{"formula": "LaCuOS", "sg": "P4/nmm", "xc": "PBEsol", "volume [Å³ per atom]": 16.2, "experimental value": "volume = 17.00 Å³/atom (diffraction)"}
{"formula": "NaFeS3", "sg": "R-3", "xc": "vdW-DF3-opt1", "volume [Å³ per atom]": 18.5}
{"formula": "La2PdCuAl4", "sg": "Amm2", "xc": "PBEsol", "volume [Å³ per atom]": 20.4}
{"formula": "YRhAuCu", "sg": "Pmmm", "xc": "rev-vdW-DF2", "volume [Å³ per atom]": 16.9}
{"formula": "grumiplucite (HgBi2S4)", "sg": "C2/m", "xc": "PET-OMat-S+D3(BJ) (machine-learned potential)", "volume [Å³ per atom]": 24.9, "experimental value": "volume = 25.32 Å³/atom (diffraction)"}
{"formula": "Mn6N", "sg": "P-31m", "xc": "PBEsol", "volume [Å³ per atom]": 9.7}
{"formula": "RbSbF6", "sg": "R-3", "xc": "r²SCAN", "volume [Å³ per atom]": 23.6}
{"formula": "Ti8Mo2NiPt", "sg": "I4/mmm", "xc": "PBEsol", "volume [Å³ per atom]": 15.3}
{"formula": "Zr4TiIn", "sg": "P4/mmm", "xc": "MACE-MPA-0 (machine-learned potential)", "volume [Å³ per atom]": 22.0}
{"formula": "CdSn2Se2Te", "sg": "P3m1", "case": "(0001) in-plane biaxial strain of -1.5%", "xc": "HSE06", "volume [Å³ per atom]": 27.4}
{"formula": "alpha-BaZrP2O8", "sg": "C2/m", "xc": "MACE-MPA-0 (machine-learned potential)", "volume [Å³ per atom]": 15.8}
{"formula": "Cd3S2Te", "sg": "Imm2", "xc": "LDA", "volume [Å³ per atom]": 27.1}
{"formula": "NbMoSi4", "sg": "C2/m", "xc": "PBEsol", "volume [Å³ per atom]": 13.9}
{"formula": "NbCu2", "sg": "I4/mmm", "xc": "r²SCAN", "volume [Å³ per atom]": 13.7}
{"formula": "Mg2GeO4", "sg": "Fd-3m", "xc": "r²SCAN", "volume [Å³ per atom]": 10.0, "experimental value": "volume = 10.01 Å³/atom (diffraction)"}
{"formula": "Zr3GeO8", "sg": "I-42m", "xc": "vdW-DF3-opt2", "volume [Å³ per atom]": 11.0, "experimental value": "volume = 10.91 Å³/atom (diffraction)"}